Simulation summary

Sc4RhPd2Au in R-3m, No. 166, (10-10)-oriented surface, 6.7 Å thick layer
functional: BEEF-vdW
calculated bandgap energy: 0.00 eV

ZrTi2Sn2S10 in P3m1, No. 156, Br on the S site (Br_S) (site 6 of 10), substitution level 1/30
functional: HSE06+D3(BJ)
remark: doubtful: it includes the strain energy of another functional's geometry
ΔE_sub: 0.52 eV

HgGeTe in P3m1, No. 156, neutral vacant Hg site (Va_Hg), 27-atom supercell
functional: r²SCAN-L
D(E) averaged from about 0.4 eV below to about 0.4 eV above E_F: 0.110 states/eV per atom

InGa5As3Sb3 in Pm, No. 6
functional: r2SCAN
calculated gap between the highest occupied and lowest unoccupied levels: 0.000 eV

BaAg2VS4 in I222
functional: PBEsol+DMFT
calculated bandgap energy: 0.00 eV

GeBi4Te7 in P-3m1, No. 164, Rh on the Bi site (Rh_Bi) (site 2 of 2), substitution level 1/16
functional: HISS
calculated widest band gap in the vicinity of the Fermi level: 1.093 eV
calculated gap between the highest occupied and lowest unoccupied levels: 1.093 eV
expt.: undoped GeBi4Te7 (P-3m1): band gap = 0.21 eV (electrical resistivity)

Y2AgSn in P4/mmm, No. 123, neutral vacant Sn site (Va_Sn), 32-atom supercell
functional: HSE06
D(E) averaged from about 0.4 eV below to about 0.4 eV above E_F: 0.666 states/eV per atom

Mg2V3O8 in C2/m, No. 12
functional: HSE06
largest atomic spin magnetic moment: 0.832 Bohr magnetons

Ga2AlInAs2Sb2 in C2/m
functional: PET-OMAD-S (machine-learned potential)
bulk modulus K: 47 GPa

Ba2MgUO6 in Fm-3m, No. 225, N on the O site (N_O), substitution level 1/18
functional: HSE06
calculated widest band gap in the vicinity of the Fermi level: 1.942 eV
calculated gap between the highest occupied and lowest unoccupied levels: 1.334 eV
total spin magnetic moment of the cell: 1 Bohr magnetons
largest atomic spin magnetic moment: 0.418 Bohr magnetons

Ca2PdCuAl4 in Amm2, No. 38
functional: HISS
D(E) averaged from about 0.2 eV below to about 0.2 eV above E_F: 0.312 states/eV per atom

Ca2Zn7Al in P-4m2, No. 115, neutral vacant Ca site (Va_Ca), 30-atom supercell, elemental reference states
functional: HSE06
remark: doubtful: it includes the strain energy of another functional's geometry
formation energy E_f: 2.96 eV

ordered In0.5Al0.5Se in P-1, No. 2
functional: PET-MAD-S 1.6 (machine-learned potential)
lowest zone-center optical phonon frequency (negative if imaginary): 27.59 cm^-1

BaAgSF in P4/nmm, No. 129, (100)-oriented surface, 4.2 Å thick layer
functional: r2SCAN
ionization potential: 4.34 eV

CsRbAuCl in R3m, No. 160, (11-20)-oriented surface, 14.4 Å thick layer
functional: PBEsol
surface energy per unit area: 0.19 J/m²

PbCdSn2Se4 in P-1, No. 2, In on the Pb site (In_Pb), substitution level 1/4
functional: PBEsol
ΔE_sub: 0.30 eV

Ca2PtAl3 in P6_3/mmc, No. 194, neutral vacant Al site (Va_Al), 36-atom supercell
functional: r2SCAN
D(E) averaged from about 0.4 eV below to about 0.4 eV above E_F: 0.364 states/eV per atom

ZrHgS2 in C2/c, No. 15, (100)-oriented surface, 9.3 Å thick layer
functional: HISS
remark: doubtful: it includes the strain energy of another functional's geometry
surface energy per unit area: 0.50 J/m²

CoNi2Cu5 in R3m, No. 160
functional: PET-OMat-S (machine-learned potential)
enthalpy of formation: 0.02 eV per atom

CaCu4Al7Pb in C2, No. 5, close dopant pair
functional: r²SCAN+rVV10+SOC
D(E) averaged from about 0.4 eV below to about 0.4 eV above E_F: 0.251 states/eV per atom

KPdH in Cmcm, No. 63, (100)-oriented surface, 10.9 Å thick layer
functional: r²SCAN+SOC
conduction band minimum below the vacuum level: 2.16 eV

LiPdH in P4/mmm, No. 123
functional: WC
remark: doubtful: it includes the strain energy of another functional's geometry
enthalpy of formation: -0.43 eV per atom

Y6Ge2Se3S in P-1, neutral Y vacancy (next to 3 Ge and 3 Se), 36-atom cell, from the pure elements
functional: LDA
remark: doubtful: it includes the strain energy of another functional's geometry
formation energy E_f: 4.19 eV

titanium(II) selenide (TiSe) in Pnma, No. 62, (110)-oriented surface, 9.0 Å thick layer
functional: r²SCAN+SOC
D(E) averaged from about 0.2 eV below to about 0.2 eV above E_F: 0.764 states/eV per atom

lanthanum scandium oxide (LaScO3) in P-6m2, No. 187, (11-20)-oriented surface, 14.8 Å thick layer
functional: HISS
calculated smallest direct gap: 3.074 eV
expt.: bulk LaScO3 (Pnma): band gap = 6.0 eV (onset of optical conductivity)

In4BiSb3 in P-43m
functional: r2SCAN
V/N: 36.1 Å³/atom

Ca3LaAu4 in Im-3m, No. 229, neutral Ca self-interstitial (Ca_i), 32-atom supercell, elemental reference states
functional: PBEsol
formation energy E_f: 2.61 eV

HfMoGe in P31m, No. 157, Zr on the Hf site (Zr_Hf), substitution level 1/9
functional: r2SCAN
lattice parameter along the a axis: 7.141 Å
lattice parameter c: 3.492 Å
average distance from the dopant site to its 11 nearest neighbors: 2.934 Å
relative change in volume per atom: 0.238 %

AlB2-type yttrium diboride
functional: PBEsol
D(E) averaged from about 0.4 eV below to about 0.4 eV above E_F: 0.347 states/eV per atom

Ru2CuAl3, (010)-cut slab, around 12 Å thick, {110} surface in the parent cubic setting, substitutional Ir on the outermost Ru sites
functional: HSE06
E_vac − E_F: 4.70 eV

Zr2V3Ir in P6_3/mmc, No. 194, (10-10)-oriented surface, 8.9 Å thick layer
functional: r2SCAN
D(E) averaged from about 0.2 eV below to about 0.2 eV above E_F: 1.178 states/eV per atom

LaZnAl in C2/m, No. 12, (110)-oriented surface, 7.9 Å thick layer
functional: r2SCAN
E_vac − E_F: 3.16 eV